First-principles data

HSE06 predicts that GdNb2Al4 (I4/mmm, tetragonal) has a density of states within about 0.2 eV of the Fermi level of 0.447 states/eV per atom, a spin polarisation near the Fermi level of -0.41 % and a largest spin moment on one atom of 7.112 μB.
Experimentally, NiZnC4N4 (P42/mcm) at ambient pressure has a = 5.263, c = 12.987 Å (single crystal, 300 K, single-crystal X-ray diffraction). HSE06 gives NiZnC4N4 (P4_2/mcm, tetragonal) (under 6 GPa pressure) a lattice constant a of 4.615 Å, a lattice constant c of 14.31 Å, a density of 2.485 g/cm³, a mean distance to the nearest neighbour of 1.293 Å, a shortest distance from Ni to its first shell of neighbours of 1.806 Å and a longest distance from Ni to its first shell of neighbours of 1.806 Å.
LDA predicts that SrMg5P4 (P-3m1) has a calculated band gap of 1.15 eV.
Experiment gives C12H16Cl4N2O6Pt (P-1) a volume of 11.36 Å³/atom (173 K, diffraction). LDA predicts that C12H16Cl4N2O6Pt (P-1, triclinic) has a volume of 9.7 Å³ per atom.
Experimentally, unstrained CsIn3 (I-4m2) has a volume of 34.77 Å³/atom (diffraction). HSE06 predicts that CsIn3 (I-4m2) (-1% uniaxial strain along [001]) has a volume of 36.0 Å³ per atom.
r2SCAN gives Au2InPd7Sn2 (Cm) (on the lattice of Au2AgPd7Sn2) a density of states within about 0.4 eV of the Fermi level of 0.397 states/eV per atom.
When CrB2 (P6/mmm) is measured, the volume is 7.82 Å³/atom (diffraction). WC predicts that AlB2-type CrB2 (P6/mmm) has a volume of 7.5 Å³ per atom.
r2SCAN predicts that In3Sb2As (I-4m2, tetragonal) has a volume of 32.9 Å³ per atom.
r2SCAN gives A15 Ti3Pt (+0.75% shear deformation between [110] and [001]) a mean distance to the nearest neighbour of 2.585 Å, a shortest distance from Ti to its first shell of neighbours of 2.513 Å and a longest distance from Ti to its first shell of neighbours of 3.086 Å.
rev-vdW-DF2 predicts that Ga4S4TeSe (Cm, monoclinic) (fixed Al4S4TeSe cell) has a density of states within about 0.2 eV of the Fermi level of 0.179 states/eV per atom.
As measured, unstrained GeBi2Te4 (R-3m) has a volume of 29.61 Å³/atom (diffraction). r2SCAN+rVV10 predicts that GeBi2Te4 (R-3m) (-1% biaxial strain in the (10-10) plane) has a volume of 32.1 Å³ per atom.
PBEsol gives KLaZrSnO6 (I-4, tetragonal) (under biaxial strain of -2% in the (110) plane) (remark: doubtful) an electron effective mass of 0.79 electron masses.
mTASK gives GaAl4N5 (I4/m, tetragonal) a hole mass (harmonic mean over directions) of 0.553 m_e.
r2SCAN gives SnGeSeTe (R-3m, rhombohedral) (R-3m site ordering, fraction of unlike pairs = 25%) a lattice constant a of 4.237 Å, a lattice constant c of 41.55 Å, a density of 6.136 g/cm³ and a mean distance to the nearest neighbour of 2.952 Å.
r2SCAN+rVV10 predicts that SnReS4 (C2/m, monoclinic) (under 4 GPa pressure) has a magnetic moment of 0.14 μB per atom.
PBEsol gives ZrIrCo4 (F-43m) (+1% uniaxial strain along [001]) an energy relative to the unstrained cell of 0.843 meV/atom and a uniaxial stress, positive in tension of 2.273 GPa.
TPSS gives ZnPb4S4Se (R3m) an electron effective mass of 0.26 electron masses.
Experiment gives LaLuO3 (Pnma) an optical gap of 5.6 eV (at an unstated temperature, on a single crystal). LAK predicts that orthorhombic lanthanum lutetium oxide (under biaxial strain of -3.6% in the (100) plane) has a calculated band gap of 4.86 eV.
r2SCAN predicts that Ti8Co (I4/mmm, tetragonal) (under 12 GPa pressure) has a lattice constant a of 9.511 Å, a lattice constant c of 2.942 Å, a density of 5.515 g/cm³, a mean distance to the nearest neighbour of 2.618 Å and a mean distance from the Co site to its 14 nearest neighbours of 2.797 Å.
rev-vdW-DF2 predicts that ZrTiTe4 (P2/m, monoclinic) (under biaxial strain of -1.2% in the (100) plane) has a volume of 27.7 Å³ per atom.
evGW0@r2SCAN predicts that magnesium cyanamide (R-3m, rhombohedral) (-3% axial strain in the [0001] direction) has a calculated band gap of 6.55 eV.
HSE06 gives Be2BO3H (R-3c, rhombohedral) (under biaxial strain of +1.5% in the (0001) plane) a calculated smallest direct gap of 7.675 eV, a hole mass (harmonic mean over directions) of 1.449 m_e, an energy relative to the unstrained cell of 5.350 meV/atom and a mean in-plane stress, positive in tension of 6.165 GPa.
evGW@r2SCAN gives AgAu3In4O8 (R-3m, rhombohedral) a calculated smallest direct gap of 1.722 eV.
GAM gives In4GaSb2As3 (Cm) (+1% biaxial strain in the (100) plane, other dimensions held) an energy relative to the unstrained cell of 1.647 meV/atom and a mean in-plane stress, positive in tension of 0.872 GPa.